Compound	Space group	Case	Method	Remark	Result	expt.
orthorhombic YAlS<sub>3</sub>	Pnma, No. 62	Be substituting for Al	the study of a defect (r2SCAN, against HSE06's band edges)	-	E<sub>f</sub>(defect) at E<sub>F</sub> = (E<sub>V</sub> + E<sub>C</sub>)/2 for the most favorable chemical potentials 0.71 eV	-
triclinic MnIn<sub>16</sub>GeAs<sub>6</sub>Se<sub>36</sub>	P1, No. 1	-	r2SCAN+rVV10	the magnetic order is undecided	total magnetic moment per atom 0.08 μB/atom	-
tetragonal CaNiN(102) surface	P4<sub>2</sub>/mmc, No. 131	NM calculation	DFT (r2SCAN)	-	surface energy per unit area 1.54 J m-2	-
Ni12Zn9Sn2Ge	Pmmm	-	DFT (r2SCAN)	-	elastic shear modulus 50 GPa; E 135 GPa	-
chalcostibite CuSbS<sub>2</sub>(001) surface	-	-	r2SCAN+D4	-	IP 4.37 eV	CuSbS2 (Pnma): ionisation energy 4.98 eV (thermally treated, after in vacuo surface cleaning, residual Na and oxide, XPS)
hexagonal Zr<sub>5</sub>Al<sub>3</sub>C(11-22) surface	P6<sub>3</sub>/mcm, No. 193	-	DFT (r2SCAN)	-	work function 3.62 eV	-
Sc2Hf4GeSe12	C2/m	-	DFT (r2SCAN)	-	density ρ 6.16 g cm⁻³; ΔE vs. competing phases 37 meV per atom; cohesive energy 5.05 eV/atom	-
monoclinic Pb<sub>2</sub>O<sub>3</sub>	P2<sub>1</sub>/c, No. 14	H interstitial defect	the study of a defect in DD-RSH-CAM (with r2SCAN+rVV10's lattice and size correction)	-	formation energy of interstitial H⁺ with the Fermi level at the valence band maximum (DD-RSH-CAM, H<sub>2</sub> gas reference) -2.40 eV	-
rhombohedral YSc<sub>3</sub>Se<sub>6</sub>	R3, No. 146	-	r2SCAN+rVV10	-	total magnetic moment per atom 0.00 μB/atom	-
tetragonal Y<sub>2</sub>Sc<sub>3</sub>Ru<sub>4</sub>	I4/mmm, No. 139	-	DFT (r2SCAN)	-	density ρ 6.96 g cm⁻³; ΔE vs. competing phases 27 meV per atom; cohesive energy 5.51 eV/atom; density of states at the Fermi level 0.57 per eV per atom	-
alpha-NaAlO<sub>2</sub>	R-3m, No. 166	-	hybrid DFT (HSE06)	-	computed smallest direct gap 6.84 eV; density ρ 3.62 g cm⁻³	density 3.61 g/cm³ (α-NaFeO2 type, high-pressure form, synthesised at 110 kbar and 900 C)
monoclinic K<sub>3</sub>AlO<sub>3</sub>(001) surface	C2/m, No. 12	-	DFT (r2SCAN)	-	surface energy per unit area 0.57 J m-2	-
tetragonal Nb<sub>2</sub>S	P4/nmm, No. 129	-	r2SCAN+rVV10	-	bulk elastic modulus 101 GPa	-
trigonal Si<sub>3</sub>SbBr	P3m1, No. 156	-	r2SCAN+rVV10	-	density ρ 3.61 g cm⁻³; ΔE vs. competing phases 90 meV per atom; cohesive energy 3.87 eV/atom	-
tetragonal LaRhAsO	P4/nmm, No. 129	-	DFT (r2SCAN)	-	computed E<sub>g</sub> 0.00 eV	-
hexagonal LaSb	P6<sub>3</sub>/mmc, No. 194	-	hybrid DFT (HSE06)	-	computed E<sub>g</sub> 0.08 eV	LaSb (NaCl type, Fm-3m): band gap 0 eV (a metal, no gap)
Rh2Ge3Te3	R-3	(10-11) surface	DFT (r2SCAN)	-	work function 4.70 eV	-
hexagonal Li<sub>7</sub>Ag<sub>2</sub>As<sub>3</sub>	P6<sub>3</sub>/mcm, No. 193	-	hybrid DFT (HSE06)	-	computed smallest direct gap 0.21 eV; computed E<sub>g</sub>^SOC 0.14 eV	-
tetragonal NdRuHgSi(001) surface	P4/nmm, No. 129	-	DFT (r2SCAN)	-	surface energy per unit area 0.49 J m-2	-
cubic Ni<sub>2</sub>AlSi<sub>3</sub>(100) surface	Pn-3m, No. 224	NM calculation	DFT (r2SCAN)	-	work function 4.43 eV	-
cubic Nb<sub>3</sub>V(310) surface	Fm-3m, No. 225	-	r2SCAN+rVV10	-	surface energy per unit area 2.71 J m-2	-
rhombohedral Tl<sub>3</sub>Nb<sub>4</sub>O<sub>12</sub>	R-3m, No. 166	-	DFT (r2SCAN)	-	E<sub>form</sub> -2.30 eV/atom	-
Na2ZnH2Te	Cmc21	-	r2SCAN+rVV10	-	E<sub>form</sub> -0.49 eV/atom	-
monoclinic Cd<sub>2</sub>Ge<sub>2</sub>AsP<sub>3</sub>	C2, No. 5	-	hybrid DFT (HSE06)	-	computed E<sub>g</sub> 1.35 eV	-
monoclinic La<sub>2</sub>TiVO<sub>6</sub>(11-2) surface	P2<sub>1</sub>/c, No. 14	-	DFT (r2SCAN)	-	surface energy per unit area 1.30 J m-2	-
Fe5AlSi4	P4/mmm	-	DFT (r2SCAN)	-	elastic shear modulus 158 GPa; E 393 GPa	-
rhombohedral ZnAlSbTe	R3m, No. 160	H interstitial defect	r2SCAN+rVV10, against HSE06's band edges	-	position of the defect's donor level below E<sub>CBM</sub> 1.21 eV; acceptor charge transition level referenced to the VBM 0.84 eV; depth ΔE of the deepest defect level from the closer of E<sub>c</sub> and E<sub>v</sub> 0.84 eV; formation energy of interstitial H⁺ with the Fermi level at the valence band maximum 1.07 eV	-
LiCuSiS3	P21	-	hybrid DFT (HSE06)	-	computed E<sub>g</sub> 3.09 eV	-
cubic VFeRuAl	F-43m, No. 216	start: HSE06	GW (G0W0@HSE06)	-	computed E<sub>g</sub> 0.00 eV	-
Sc2Zr2GeSi2Se	Cmcm	-	DFT (r2SCAN)	-	bulk elastic modulus 112 GPa	-
orthorhombic RhCuAl<sub>2</sub>	Cmme, No. 67	-	DFT (r2SCAN)	-	bulk elastic modulus 174 GPa	-
orthorhombic Ag<sub>3</sub>Sb	Pmmn, No. 59	-	DFT (r2SCAN)	-	volume 19.5 Å^3/atom	volume 19.03 Å³/atom (diffraction)